Computed values

According to PET-OMAD-S (machine-learned potential), In$_6$P$_2$AsSb$_3$ (Pmm2) has a volume of 30.2 Å³ per atom. At the PET-MAD-S 1.6 (machine-learned potential) level, Ti$_3$MoSi$_3$Ge (Pmm2) (under biaxial strain of +1.2% in the (001) plane) shows a volume of 15.0 Å³ per atom. According to MACE-MPA-0 (machine-learned potential), Zr2SiGeO8 (Pmmm) has a volume of 11.2 Å³ per atom. At the rigid-ion Morse (force field) level, MgZnSi$_2$O$_6$ (Cm) shows a volume of 10.0 Å³ per atom. According to GGA-PBE, W$_4$Ta (R$\bar{3}$m) has a volume of 16.4 Å³ per atom. According to r²SCAN, Th$_2$P$_2$SeS (P2$_1$/m) (under an applied pressure of 2 GPa) has a volume of 22.2 Å³ per atom. As measured, PtSe2 (P-3m1) has a volume of 20.18 Å³/atom (diffraction). According to optB88-vdW, 1T-PtSe2 (P-3m1) (remark: doubtful: it relaxed to a cell whose proportions differ from the given one's by over 8%) has a volume of 21.8 Å³ per atom. When unstrained VN (Fm-3m) is measured, the volume is 8.79 Å³/atom (diffraction). According to SevenNet-l3i5 (machine-learned potential), WC-type VN (P$\bar{6}$m2) (under uniaxial strain of +1% in the [1$\bar{1}$00] direction) has a volume of 8.7 Å³ per atom. At the revPBE level, Co$_3$PdPt$_2$ (P3m1) shows a volume of 13.8 Å³ per atom. When unstrained NiSi (Pnma) is measured, the volume is 12.10 Å³/atom (diffraction). At the GGA-PBEsol level, ε-FeSi-type NiSi (under uniaxial strain of +1% in the [001] direction) shows a volume of 11.2 Å³ per atom. Experimentally, unstrained Al2SiO5 (Pnnm) has a volume of 10.71 Å³/atom (295 K, diffraction). At the MACE-MPA-0 (machine-learned potential) level, andalusite (Al$_2$SiO$_5$) (under biaxial strain of -0.75% in the (001) plane) shows a volume of 11.0 Å³ per atom. In experiments on unstrained Cu2S (P43212), the volume is 15.02 Å³/atom (diffraction). At the GGA-PBEsol level, Cu$_2$S (Pn$\bar{3}$m) (under biaxial strain of +1.5% in the (001) plane) shows a volume of 19.5 Å³ per atom. According to WC, Ga4PN3 (P-43m) has a volume of 13.8 Å³ per atom. At the GGA-PBEsol level, Fe$_2$Co$_6$NiSi$_3$ (I4/mmm) (under uniaxial strain of +2% in the [100] direction) shows a volume of 10.6 Å³ per atom. According to WC, ZrNb$_7$N$_8$ (Cmmm) has a volume of 10.8 Å³ per atom. At the r²SCAN level, RhCuAl$_2$ (P4/mmm) shows a volume of 13.1 Å³ per atom. At the MACE-MPA-0 (machine-learned potential) level, Fe$_3$Co$_2$ (Fmmm) (under biaxial strain of +1% in the (100) plane) shows a volume of 11.7 Å³ per atom. At the rigid-ion Morse (force field) level, Li2CoGeO4 (P2/m) (+2% uniaxial strain along [010]) shows a volume of 9.0 Å³ per atom. At the PET-OMAD-S (machine-learned potential) level, ZrTi3Si2Ge2 (Pmm2) shows a volume of 15.8 Å³ per atom. As measured, unstrained CdTe (F-43m) has a volume of 34.01 Å³/atom (diffraction). According to Stillinger-Weber (force field), CdTe (under biaxial strain of +0.5% in the (110) plane) has a volume of 34.7 Å³ per atom. At the GFN1-xTB (tight binding) level, Ga$_2$AlBAs$_4$ (P3m1) (under uniaxial strain of -3% in the [1$\bar{1}$00] direction) shows a volume of 20.3 Å³ per atom. According to r²SCAN, GeSi$_2$N$_4$ (P2$_1$/m) has a volume of 11.0 Å³ per atom. According to GGA-PBEsol, La2FeAlO6 (R-3) (+3% biaxial strain in the (0001) plane) has a volume of 11.2 Å³ per atom. At the AM05 level, Cd5S3Se2 (I-4m2) shows a volume of 26.4 Å³ per atom.